compound  space group  method  remark  result  lab value
InN  -  LDA  doubtful  elastic stiffness constant C44 48.68 GPa; νH 0.333; Vickers hardness predicted by an empirical model 8.270 GPa; longitudinal sound speed in the polycrystalline material 5.561 km/s; transverse sound velocity vt of the polycrystalline aggregate 2.781 km/s; elastic Debye temperature θD 375.8 K  Knoop hardness 1140 kgf/mm², or 11.18 GPa (wurtzite), Debye temperature 660 K (wurtzite, calorimetric, calorimetry); InN (P63mc): C44 55 GPa (film, grazing-incidence inelastic x-ray scattering)
TiSnPb₂O₆  P4/mmm  MACE-MPA-0 (machine-learned potential)  -  elastic stiffness constant C44 80.18 GPa  -
TaScBa₂O₆  P4/mmm  MACE-MPA-0 (machine-learned potential)  -  elastic stiffness constant C44 87.30 GPa; νH 0.244; longitudinal sound speed in the polycrystalline material 6.266 km/s; transverse sound velocity vt of the polycrystalline aggregate 3.647 km/s; elastic Debye temperature θD 494.1 K  -
bct In  -  LDA  -  elastic stiffness constant C44 6.70 GPa  C44 6.51 GPa (tetragonal, single crystal)
SrGe₂  I4/mmm  optB88-vdW  -  elastic stiffness constant C44 -5.94 GPa  -
Li₂NaKSe₂  P4mm  PET-OMat-S (machine-learned potential)  -  elastic stiffness constant C44 13.08 GPa; νH 0.257; longitudinal sound speed in the polycrystalline material 3.783 km/s; transverse sound velocity vt of the polycrystalline aggregate 2.165 km/s; elastic Debye temperature θD 251.9 K  -
Li2TaNbO6  P4/m  SevenNet-l3i5 (machine-learned potential)  -  elastic stiffness constant C44 60.59 GPa; νH 0.235; longitudinal sound speed in the polycrystalline material 7.005 km/s; transverse sound velocity vt of the polycrystalline aggregate 4.123 km/s; elastic Debye temperature θD 598.4 K  -
AlGa₂GdO₆  R3  MACE-MPA-0 (machine-learned potential)  -  elastic stiffness constant C44 61.59 GPa; νH 0.307; longitudinal sound speed in the polycrystalline material 6.290 km/s; transverse sound velocity vt of the polycrystalline aggregate 3.316 km/s; elastic Debye temperature θD 501.5 K  -